{"compound": "InCuCs2Cl6", "space_group": "P-3m1", "method": "PBE0", "computed smallest direct gap [eV]": 3.720}
{"compound": "Pd2BaPGe", "space_group": "P4mm", "method": "PET-MAD-S 1.6 (machine-learned potential)", "bulk modulus [GPa]": 72}
{"compound": "CsSr2AsCl2", "space_group": "P-6m2", "system": "+1.5% shear strain between [0001] and [1-100]", "method": "GGA-PBEsol", "remark": "without LO-TO splitting", "highest zone-center phonon frequency [cm-1]": 184}
{"compound": "SnGeSi2O8", "space_group": "P1", "system": "-0.75% strain applied along the [001] axis", "method": "r²SCAN", "mean electron effective mass [m_e]": 0.69}
{"compound": "Ag2GeS3", "space_group": "Cc", "method": "r2SCAN+rVV10", "remark": "doubtful: it includes the strain energy of another functional's geometry", "formation energy [eV/atom]": -0.32, "observed": "Ag2GeS3 (Cmc21): formation enthalpy -198 kJ/mol (298 K, EMF)"}
{"compound": "Sn2Cs2BrCl5", "space_group": "I4/mmm", "method": "r²SCAN", "density [g/cm³]": 3.583, "mean distance to the nearest neighbour [Å]": 3.024, "lattice constant a [Å]": 7.862, "lattice constant c [Å]": 11.40, "mean distance from the Sn site to its 6 nearest neighbours [Å]": 2.804}
{"compound": "Zn2CdO3", "space_group": "Cm", "system": "[100]–[010] shear strain: +0.75%", "method": "PBEsol+D3(BJ)", "computed band gap [eV]": 0.18}
{"compound": "ordered Sc0.25Al0.75N", "space_group": "P3m1", "system": "under 4 GPa", "method": "DFT-LDA", "mean electron effective mass [m_e]": 0.90}
{"compound": "AlInZn3O6", "space_group": "R3m", "system": "ε_biax = -1% in the (0001) plane", "method": "GGA-PBEsol", "volume [Å³/atom]": 11.4}
{"compound": "PdFe2CoNi8", "space_group": "P4/mmm", "method": "revPBE", "remark": "doubtful: it includes the strain energy of another functional's geometry", "formation energy [eV/atom]": -0.04}
{"compound": "AlInZnO4", "space_group": "Imma", "method": "r²SCAN", "computed smallest direct gap [eV]": 2.797}
{"compound": "Sn2CdMg2S5", "space_group": "I4/mmm", "method": "vdW-DF-cx", "formation energy [eV/atom]": -1.01}
{"compound": "Bi2MnSr", "space_group": "I-4m2", "system": "+2.25% strain along [110], no Poisson relaxation", "method": "GGA-PBEsol", "mean distance to the nearest neighbour [Å]": 3.053, "shortest distance from Mn to its first shell of neighbours [Å]": 2.792, "longest distance from Mn to its first shell of neighbours [Å]": 2.792}
{"compound": "TaY3O7", "space_group": "Cmcm", "system": "under 4 GPa", "method": "GGA-PBEsol", "volume [Å³/atom]": 12.7, "observed": "TaY3O7 (C2221) at ambient pressure: volume 13.17 Å³/atom (diffraction)"}
{"compound": "InTiZrN", "space_group": "P-6m2", "system": "ε_biax = -1.5% in the (0001) plane", "method": "GGA-PBE", "lattice constant a [Å]": 3.145, "lattice constant c [Å]": 14.75, "density [g/cm³]": 7.040, "mean distance to the nearest neighbour [Å]": 2.385, "shortest distance from N to its first shell of neighbours [Å]": 2.099, "longest distance from N to its first shell of neighbours [Å]": 2.269}
{"compound": "caesium fluoride (CsF)", "space_group": "F-43m", "method": "r²SCAN", "volume [Å³/atom]": 35.6, "observed": "CsF (Fm-3m): volume 27.11 Å³/atom (diffraction)"}
{"compound": "corundum-type rhodium sesquioxide", "method": "r2SCAN+D3(BJ)", "lowest optical phonon at the zone centre (negative if imaginary) [cm⁻¹]": 202.0}
{"compound": "Pb2HfTiO6", "space_group": "R3m", "method": "r²SCAN", "hole mass (harmonic mean over directions) [m_e]": 0.672}
{"compound": "NaVP2S7", "space_group": "C2", "method": "LAK", "net magnetic moment [μB/atom]": 0.18}
{"compound": "Ti2ZrN3", "space_group": "P-3m1", "system": "P3m1 ordering, 33% unlike pairs", "method": "GGA-PBEsol", "density of states within about 0.4 eV of the Fermi level [states/eV per atom]": 0.368, "energy relative to the P-3m1 order with 33% unlike pairs [meV/atom]": 0.001}
{"compound": "TaNbN2", "space_group": "C2/m", "system": "at 6 GPa", "method": "r²SCAN", "lattice constant a [Å]": 10.30, "lattice constant b [Å]": 3.078, "lattice constant c [Å]": 5.424, "density [g/cm³]": 11.80, "mean distance to the nearest neighbour [Å]": 2.131, "shortest distance from Ta to its first shell of neighbours [Å]": 2.059}
{"compound": "Li2NbTaSe6", "space_group": "R-3", "method": "GGA-PBEsol", "density [g/cm³]": 6.023, "mean distance to the nearest neighbour [Å]": 2.555, "lattice constant a [Å]": 6.499, "lattice constant c [Å]": 17.22, "mean distance from the Ta site to its 8 nearest neighbours [Å]": 2.685}
{"compound": "Ni2CuO4", "space_group": "Fd-3m", "system": "ε_biax = -0.8% in the (001) plane", "method": "GGA-PBEsol", "volume [Å³/atom]": 9.4}
{"compound": "NiVSi4", "space_group": "R-3m", "method": "GGA-PBE", "density of states within about 0.2 eV of the Fermi level [states/eV per atom]": 0.573}
{"compound": "ZrNi3Si8", "space_group": "C222", "method": "GGA-PBEsol", "formation energy [eV/atom]": -0.17}
{"compound": "CSiO4", "space_group": "F222", "method": "WC", "remark": "doubtful: it includes the strain energy of another functional's geometry", "formation energy [eV/atom]": -1.74}
{"compound": "AlAgNF", "space_group": "P3m1", "method": "PBE+D3(BJ)", "formation energy [eV/atom]": -0.19}
{"compound": "ordered Cd0.5Zn0.5O", "space_group": "Cm", "system": "Cm ordering, 44% unlike pairs", "method": "GGA-PBEsol", "density [g/cm³]": 6.253, "mean distance to the nearest neighbour [Å]": 2.017, "lattice constant a [Å]": 17.88, "lattice constant b [Å]": 3.366, "lattice constant c [Å]": 5.881, "β of the conventional cell [°]": 109.2}
{"compound": "YScInN3", "space_group": "P3m1", "method": "DFT-LDA", "formation energy [eV/atom]": -1.66}
{"compound": "TiHf2O6", "space_group": "I4/mmm", "method": "GGA-PBE", "computed band gap [eV]": 1.51}
{"compound": "Al2ScYN4", "space_group": "C2/m", "method": "PBE0", "computed band gap [eV]": 2.56}
{"compound": "erbium orthoniobate (ErNbO4)", "space_group": "I-4m2", "method": "HSE", "computed band gap [eV]": 0.00}